First-principles data

DFT (PBEsol) run on TiO2 (titanium dioxide) (#12) finished: V/N = 12.9 Å3/atom [experiment: TiO2 (P42/mnm): volume = 10.41 Å³/atom (diffraction)]
DFT (r2SCAN) run on (111) Ag3Ge2Si3P6 surface (#217) (remark: may be polar) finished: surface energy σ = 1.08 J/m²
hybrid DFT (HSE06) run on ZnGaGeN3 (#4) finished: calculated smallest valence-to-conduction band separation at the same k-point = 3.13 eV, calculated Eg (with SOC) = 3.13 eV [experiment: ZnGaGeN3 (alloy, P63mc): band gap = 3.03 eV (diffuse reflectance)]
r²SCAN+D4 run on (0001) GaGeSe surface (#156) finished: surface energy σ = 0.12 J/m²
r²SCAN+rVV10 run on K2NaAlBi2 (#72) finished: calculated smallest valence-to-conduction band separation at the same k-point = 1.01 eV
DFT (r2SCAN) run on LaPdO2 (#140), spin polarization neglected finished: heat of formation = -2.19 eV per atom
r²SCAN+U run on LiCuFeSnS4 (#82) finished: G-modulus = 24 GPa, modulus of elasticity = 63 GPa
hybrid DFT (HSE06) run on Be2NOF5 (#143) finished: calculated smallest valence-to-conduction band separation at the same k-point = 4.42 eV